DFT results

Task: estimate the DFT-PBEsol result for CaPtGe (Pnma).
Answer: rigidity modulus 39 GPa and Young's modulus of elasticity 103 GPa

Q: What does r²SCAN+rVV10 give for orthorhombic intermetallic CuAu<sub>6</sub>Al<sub>2</sub> (Fmmm, orthorhombic)?
A: The volume per atom is 16 A^3/atom.

Q: What does DFT-r2SCAN give for CaTaO2N (Pmc21)?
A: The calculated direct band gap is 2.06 eV.
In the lab, CaTaO2N (alloy, Pnma) shows a band gap of 2.6 eV.

Q: What does r²SCAN+rVV10 give for hexagonal BaThN<sub>2</sub> (barium thorium nitride) (P6<sub>3</sub>/mmc, hexagonal)?
A: The volume per atom is 19 A^3/atom.

Q: What does DFT-HSE06 give for monoclinic CaNbO<sub>4</sub> (calcium niobium oxide) (P2<sub>1</sub>/c, monoclinic)?
A: The calculated direct band gap is 4.32 eV, the calculated density is 4.44 g cm⁻³ and the formation energy with respect to competing phases is 93 meV atom⁻¹.

Q: What does r²SCAN+rVV10 give for trigonal Pb<sub>2</sub>Sb<sub>2</sub>Te<sub>5</sub> (P-3m1, trigonal)?
A: The rigidity modulus is 22 GPa and the Young's modulus of elasticity is 56 GPa.

Task: estimate the DFT-r2SCAN result for hexagonal Hf<sub>9</sub>Mo<sub>4</sub>Ge (hafnium molybdenum germanide) (P6<sub>3</sub>/mmc, hexagonal).
Answer: rigidity modulus 64 GPa and Young's modulus of elasticity 167 GPa

Task: estimate the r²SCAN+rVV10 result for cubic Mg<sub>3</sub>Hg<sub>12</sub>FeSe<sub>16</sub> (magnesium mercury iron selenide) (I-43m, cubic).
Answer: calculated density 7.05 g cm⁻³, formation energy with respect to competing phases 42 meV atom⁻¹ and atomization energy per atom 2.40 eV atom⁻¹